Simulation summary

Calculations on L21 MnNi2Ge with PBE yield an a of 5.807 angstrom, a mass per unit volume of 8.309 g/cc and an average nearest-neighbor distance of 2.514 angstrom. In experiments on MnNi2Ge (Fm-3m), a = 5.822 Å (L2_1 Heusler, cubic, 300 K, x-ray diffraction).

Calculations on monoclinic Sn3MgO4 [Cm, #8] with PBE+D3(BJ) (remark: doubtful) yield an a of 5.165 angstrom.

With PBE, we obtain for cubic YHF [F-43m, #216] (at 12 GPa) an a of 5.220 angstrom, a mass per unit volume of 5.085 g/cc, an average nearest-neighbor distance of 2.260 angstrom, a shortest center-to-vertex distance in the F coordination polyhedron of 2.260 angstrom, a maximum distance from F to its first-shell neighbors of 2.260 angstrom and a relative volume variation of -10.08 %.

Calculations on NaNiSe2 [C2/c] (-1% biaxial strain in the (001) plane) with PBEsol yield an a of 6.803 angstrom, a b-axis lattice constant of 9.768 angstrom, a lattice constant c of 5.326 angstrom, a mass per unit volume of 4.865 g/cc, an average nearest-neighbor distance of 2.469 angstrom and a shortest center-to-vertex distance in the Ni coordination polyhedron of 2.276 angstrom.

Calculations on tetragonal HfZrO4 [P-4m2, #115] (+1% equibiaxial strain in (001)) with PBE yield an a of 3.648 angstrom, a lattice constant c of 5.241 angstrom, a mass per unit volume of 7.946 g/cc, an average nearest-neighbor distance of 2.086 angstrom, a shortest center-to-vertex distance in the Zr coordination polyhedron of 2.088 angstrom and a maximum distance from Zr to its first-shell neighbors of 2.088 angstrom.

Calculations on monoclinic AlScO3 [C2/m, #12] (under uniaxial strain of -2% in the [010] direction) with PBE yield an a of 11.09 angstrom, a b-axis lattice constant of 2.962 angstrom, a lattice constant c of 6.641 angstrom, a mass per unit volume of 3.781 g/cc, an average nearest-neighbor distance of 1.920 angstrom and a shortest center-to-vertex distance in the O coordination polyhedron of 1.813 angstrom. As measured, unstrained AlScO3 (perovskite, Pnma) has a density of 4.28 g/cm³.

With PBEsol, we obtain for rhombohedral Pb5S3Se2 [R-3m, #166] (+1.5% equibiaxial strain in (0001)) an a of 4.289 angstrom, a lattice constant c of 50.89 angstrom, a mass per unit volume of 7.926 g/cc, an average nearest-neighbor distance of 2.993 angstrom, a shortest center-to-vertex distance in the Se coordination polyhedron of 3.046 angstrom and a maximum distance from Se to its first-shell neighbors of 3.049 angstrom.

Calculations on InAl2Sb3 [P3m1] with PBE yield an a of 4.500 angstrom, a lattice constant c of 11.02 angstrom, a mass per unit volume of 4.591 g/cc and an average nearest-neighbor distance of 2.720 angstrom.

With rev-vdW-DF2, we obtain for orthorhombic PdS2 (-1% equibiaxial strain in (001)) an a of 5.460 angstrom, a b-axis lattice constant of 5.535 angstrom, a lattice constant c of 7.534 angstrom, a mass per unit volume of 4.974 g/cc, an average nearest-neighbor distance of 2.178 angstrom and a shortest center-to-vertex distance in the S coordination polyhedron of 2.104 angstrom. When PdS2 (Pbca) is measured, a = 5.46, b = 5.541, c = 7.531 Å (powder, on the paper's own axes). When unstrained PdS2 (Pbca) is measured, the density is 4.75 g/cm³.

With PBEsol, we obtain for trigonal Zn3MgS2Se2 [P3m1, #156] an a of 3.937 angstrom, a lattice constant c of 12.88 angstrom, a mass per unit volume of 4.252 g/cc and an average nearest-neighbor distance of 2.385 angstrom.

With r²SCAN, we obtain for rhombohedral TiZrS4 [R-3m, #166] an a of 4.650 angstrom, a lattice constant c of 17.37 angstrom, a mass per unit volume of 4.095 g/cc and an average nearest-neighbor distance of 2.497 angstrom.

With PBE, we obtain for orthorhombic GaInN2 [Pmc21, #26] (under uniaxial strain of -0.5% in the [001] direction) an a of 3.380 angstrom, a b-axis lattice constant of 5.912 angstrom, a lattice constant c of 5.481 angstrom, a mass per unit volume of 6.445 g/cc, an average nearest-neighbor distance of 2.019 angstrom and a shortest center-to-vertex distance in the In coordination polyhedron of 2.148 angstrom.

With PBE, we obtain for orthorhombic ScYO3 [Pnma, #62] (+3% equibiaxial strain in (001)) an a of 5.913 angstrom, a b-axis lattice constant of 8.233 angstrom, a lattice constant c of 5.327 angstrom, a mass per unit volume of 4.658 g/cc, an average nearest-neighbor distance of 2.146 angstrom and a shortest center-to-vertex distance in the O coordination polyhedron of 2.099 angstrom. As measured, unstrained ScYO3 (perovskite, Pnma) has a density of 4.931 g/cm³ (from unit-cell volume).

With PBE, we obtain for rhombohedral Co6Mn11Y2C3 [R-3m, #166] an a of 8.554 angstrom and a lattice constant c of 12.36 angstrom.

With rev-vdW-DF2, we obtain for orthorhombic GeSe an a of 10.98 angstrom, a b-axis lattice constant of 3.886 angstrom, a lattice constant c of 4.396 angstrom, a mass per unit volume of 5.366 g/cc and an average nearest-neighbor distance of 2.590 angstrom. As measured, GeSe (Pnma) has a = 10.833, b = 3.836, c = 4.395 Å (orthorhombic alpha-GeSe, single crystal, 250.7 K, Pnma setting, single-crystal XRD, on the paper's own axes) and a density of 5.6 g/cm³.

With PBEsol, we obtain for B2 AuLi an a of 3.059 angstrom.

Calculations on tetragonal Ti2YCsO6 [P4/mmm, #123] with PBE yield an a of 3.993 angstrom, a lattice constant c of 7.808 angstrom, a mass per unit volume of 5.518 g/cc, an average nearest-neighbor distance of 2.118 angstrom, a shortest center-to-vertex distance in the O coordination polyhedron of 1.906 angstrom and a maximum distance from O to its first-shell neighbors of 2.015 angstrom.

Calculations on rhombohedral TiBaO3 (+2.4% equibiaxial strain in (0001)) with PBE yield an a of 5.863 angstrom, a lattice constant c of 7.026 angstrom, a mass per unit volume of 5.555 g/cc, an average nearest-neighbor distance of 2.054 angstrom, a shortest center-to-vertex distance in the Ba coordination polyhedron of 2.794 angstrom and a maximum distance from Ba to its first-shell neighbors of 2.991 angstrom. In experiments on unstrained TiBaO3 (R3m), a = 5.655, c = 6.953 Å (diffraction). In experiments on unstrained TiBaO3 (phase not stated), the density is 6.02 g/cm³ (with 0.45 wt% Fe2O3).

Calculations on orthorhombic FeAgF3 [Pnma, #62] with PBE+U yield an a of 5.769 angstrom, a b-axis lattice constant of 8.242 angstrom and a lattice constant c of 5.738 angstrom.

Calculations on tetragonal Ruddlesden-Popper Hf2Sr3O7 [I4/mmm, #139] (at 1.5 GPa) with r²SCAN yield an a of 4.082 angstrom, a lattice constant c of 20.83 angstrom, a mass per unit volume of 7.002 g/cc and an average nearest-neighbor distance of 2.177 angstrom.

With PBE+D3(BJ), we obtain for orthorhombic ReW3S8 [Pmm2, #25] (under uniaxial strain of -1.2% in the [001] direction) an a of 3.153 angstrom, a b-axis lattice constant of 12.12 angstrom, a lattice constant c of 5.393 angstrom, a mass per unit volume of 8.008 g/cc, an average nearest-neighbor distance of 2.393 angstrom and a shortest center-to-vertex distance in the S coordination polyhedron of 2.369 angstrom.

Calculations on HfNb5N6 [P-6m2] (+2.4% uniaxial strain along [11-20]) with PBEsol yield an a of 2.982 angstrom, a lattice constant c of 16.42 angstrom, a mass per unit volume of 9.404 g/cc, an average nearest-neighbor distance of 2.186 angstrom, a shortest center-to-vertex distance in the Nb coordination polyhedron of 2.169 angstrom and a maximum distance from Nb to its first-shell neighbors of 2.222 angstrom.

Calculations on tetragonal WHfO5 [I4mm, #107] with PBE yield an a of 5.321 angstrom, a lattice constant c of 9.697 angstrom, a mass per unit volume of 5.351 g/cc and an average nearest-neighbor distance of 1.875 angstrom.

Calculations on W3MoTe8 [Pm] (at 2 GPa) with PBE+D3(BJ) yield an a of 6.254 angstrom, a b-axis lattice constant of 3.468 angstrom, a lattice constant c of 13.11 angstrom, a mass per unit volume of 9.741 g/cc, an average nearest-neighbor distance of 2.730 angstrom and a shortest center-to-vertex distance in the Te coordination polyhedron of 2.693 angstrom.

With PBE, we obtain for orthorhombic MoWTa [Fmm2, #42] (-1.5% equibiaxial strain in (001)) an a of 3.163 angstrom, a b-axis lattice constant of 4.519 angstrom, a lattice constant c of 13.74 angstrom, a mass per unit volume of 15.58 g/cc, an average nearest-neighbor distance of 2.739 angstrom and a shortest center-to-vertex distance in the W coordination polyhedron of 2.729 angstrom.

Calculations on monoclinic Ge2Sb2STe4 [Cm, #8] with r²SCAN yield an a of 13.49 angstrom, a b-axis lattice constant of 5.996 angstrom, a lattice constant c of 9.518 angstrom, a mass per unit volume of 5.545 g/cc, an average nearest-neighbor distance of 2.707 angstrom and a conventional unit-cell parameter β of 133.6 °.

With PBEsol, we obtain for hexagonal Ni5Lu [P6/mmm, #191] (-1.2% equibiaxial strain in (11-20)) an a of 4.730 angstrom, a lattice constant c of 3.851 angstrom, a mass per unit volume of 10.31 g/cc, an average nearest-neighbor distance of 2.418 angstrom, a shortest center-to-vertex distance in the Ni coordination polyhedron of 2.353 angstrom and a maximum distance from Ni to its first-shell neighbors of 2.405 angstrom. Measurements on unstrained Ni5Lu (P6/mmm) find a = 4.834, c = 3.969 Å (diffraction).

With PBE, we obtain for an ultrathin sheet of TiHfSe2Te2 (+1% uniaxial strain along the shortest lattice vector) an a of 3.801 angstrom, a b-axis lattice constant of 6.507 angstrom, an average nearest-neighbor distance of 2.671 angstrom, a vertical distance between the top and bottom atoms of 3.338 angstrom, a shortest center-to-vertex distance in the Hf coordination polyhedron of 2.627 angstrom and a maximum distance from Hf to its first-shell neighbors of 2.907 angstrom.

Calculations on orthorhombic Zr2SrBaO6 [Amm2, #38] (+4.5% equibiaxial strain in (001)) with PBEsol yield an a of 8.692 angstrom, a b-axis lattice constant of 6.148 angstrom, a lattice constant c of 5.708 angstrom, a mass per unit volume of 5.481 g/cc, an average nearest-neighbor distance of 2.257 angstrom and a shortest center-to-vertex distance in the Zr coordination polyhedron of 2.094 angstrom.

With PBE, we obtain for Tm2MnC4 [Ibam] an a of 7.530 angstrom, a b-axis lattice constant of 9.370 angstrom and a lattice constant c of 4.982 angstrom.

With PBE+U, we obtain for monoclinic Cr4Cs2O7 [Cm, #8] an a of 5.341 angstrom, a b-axis lattice constant of 9.616 angstrom, a lattice constant c of 7.112 angstrom and a conventional unit-cell parameter β of 91.70 °.

With PBE+D3(BJ), we obtain for α-Bi2SeO5 [Aem2, #39] an a of 11.37 angstrom, a b-axis lattice constant of 16.41 angstrom, a lattice constant c of 5.523 angstrom, a mass per unit volume of 7.439 g/cc, an average nearest-neighbor distance of 1.959 angstrom and a shortest center-to-vertex distance in the Se coordination polyhedron of 1.717 angstrom. Measurements on it find a = 11.425, b = 16.244, c = 5.487 Å (293 K, diffraction, on the paper's own axes).